Computed values

QSGW with the vertex gives C-type Sc₂O₃ (at the r2SCAN geometry) a theoretical least direct gap of 7.74 eV. Measurements on Sc2O3 (Ia-3) find a band gap of 6.0 eV (cubic).
DD-r²SCANH with spin-orbit coupling predicts that Hg₃Tl₂Se₄ [C2/c] (structure relaxed with r2SCAN+rVV10) has a theoretical least direct gap of 1.91 eV. Measurements on Hg3Tl2Se4 (C2/c) find an optical gap of 1.57 eV (at an unstated temperature).
B3LYP predicts that tellurobismuthite (Bi₂Te₃) (structure relaxed with r2SCAN+rVV10) (remark: it relaxed far from the starting structure) has a theoretical least direct gap of 1.22 eV. Experimentally, it has a smallest direct gap of 0.18 eV.
hybrid DFT (HSE06) predicts that hexagonal MnLuO₃ [P6₃cm] has a theoretical least direct gap of 2.68 eV. In experiments on MnLuO3 (P63cm), the smallest direct gap is 1.5 eV (film, direct Tauc plot).
hybrid DFT (HSE06) predicts that ferroelectric TaLiO₃ [R3c] has a theoretical least direct gap of 5.46 eV. Measurements on it find a smallest direct gap of 4.9 eV (298 K).
CAM-B3LYP gives Cs2PdSe8 [I41/acd] (on the r2SCAN+rVV10 structure) a theoretical least direct gap of 4.76 eV.
r²SCAN0 predicts that K3Nb2AsSe11 [Cc] has a theoretical least direct gap of 2.94 eV.
DD-r²SCANH with spin-orbit coupling predicts that InNaSe₂ [R3̄m] (at the r2SCAN geometry) has a theoretical least direct gap of 2.49 eV.
LC-ωPBE predicts that BaV₂O₆·H₂O [P2₁2₁2₁] (at the r2SCAN geometry) has a theoretical least direct gap of 10.34 eV.
B3LYP predicts that wurtzite-stannite Cu2CdGeS4 [Pmn21] has a theoretical least direct gap of 1.76 eV. Experiment gives Cu2CdGeS4 (Pmn21) a band gap of 2.05 eV (orthorhombic).
r²SCAN+D4 predicts that Ba₄Ge₃S₉Cl₂ [P6₃] has a theoretical least direct gap of 3.14 eV. In experiments on it, the band gap is 2.91 eV (hexagonal).
DD-RSH-CAM with spin-orbit coupling predicts that SnGeS3 [P21/c] (on the r2SCAN+rVV10 structure) has a theoretical least direct gap of 2.58 eV. Experimentally, SnGeS3 (P21/c) has a band gap of 2.23 eV.
DFT (r2SCAN) predicts that LuLa₃Se₆ [Pnnm] has a theoretical least direct gap of 0.77 eV. As measured, it has a band gap of 1.26 eV (powder, diffuse reflectance).
CAM-B3LYP gives α-CuN₃ (at the r2SCAN geometry) a theoretical least direct gap of 5.13 eV. Experiment gives it a band gap of 4.17 eV.
r²SCAN+D4 gives Zr₂Ba₃S₇ [P4₂/mnm] a theoretical least direct gap of 1.20 eV. In experiments on Zr2Ba3S7 (P42/mnm), the band gap is 1.28 eV (single crystal, 295 K, photoluminescence peak).
r²SCAN0 gives rock-salt SmTe [Fm3̄m] (valence includes 4f, using the r²SCAN+U crystal structure) a theoretical least direct gap of 1.97 eV. When it is measured, the band gap is 0.63 eV (cubic, 4f-5d transition).
HSE06+D3 predicts that rhombohedral KIO₃ has a theoretical least direct gap of 3.60 eV. Measurements on KIO3 (P1) find an optical gap of 4.02 eV (single crystal, 298 K, optical absorption edge).
HSE06 with spin-orbit coupling predicts that LuN [Fm3̄m] (at the r2SCAN geometry) has a theoretical least direct gap of 1.43 eV. In experiments on LuN (Fm-3m), the smallest direct gap is 1.55 eV (optical absorption edge).
DFT (r2SCAN) gives jeppeite (K2Ti6O13) [C2/m] a theoretical least direct gap of 3.36 eV. In the lab, it shows a band gap of 3.5 eV (powder).
B3LYP predicts that Ti₄BaO₉ [Pmmn] has a theoretical least direct gap of 4.91 eV.
r²SCAN+U predicts that pyrophanite (TiMnO₃) has a theoretical least direct gap of 2.69 eV.
r²SCAN0 gives perovskite RhLaO₃ (at the r2SCAN geometry) a theoretical least direct gap of 3.20 eV. In experiments on it, the band gap is 1.35 eV.
RPBE predicts that SrN₆ [Fddd] has a theoretical least direct gap of 3.72 eV.
PBE0 gives rock-salt PbTe [Fm3̄m] a theoretical least direct gap of 1.72 eV. Measurements on PbTe (Fm-3m) find a smallest direct gap of 0.32 eV (rocksalt, 300 K).
AM05 gives LiFePO4 [Pnma] a theoretical least direct gap of 0.13 eV.
vdW-DF-cx gives sillenite Bi₁₂SiO₂₀ a theoretical least direct gap of 2.68 eV.
evGW0 gives Sn₂ZnSr₂OS₆ [P4̄2₁m] (at the r2SCAN geometry) a theoretical least direct gap of 4.02 eV. As measured, it has a band gap of 3.52 eV.
CAM-B3LYP predicts that α-W₂ZrO₈ (at the r2SCAN geometry) has a theoretical least direct gap of 8.43 eV. Experimentally, it has an optical gap of 4.0 eV (at an unstated temperature).
mTASK gives InHg₇S₆Cl₅ [P1̄] (structure relaxed with r2SCAN+rVV10) a theoretical least direct gap of 2.77 eV.
HSEsol predicts that NaB₁₅ [Imma] has a theoretical least direct gap of 0.44 eV.
HSEsol predicts that zircon VTbO₄ (remark: 4f levels left out) has a theoretical least direct gap of 4.58 eV.
hybrid DFT (HSE06) predicts that Os₂Si₃ [Pbcn] has a theoretical least direct gap of 1.51 eV. As measured, Os2Si3 (Pbcn) has a band gap of 2.3 eV (Ru2Si3 type, orthorhombic, 300 K, direct).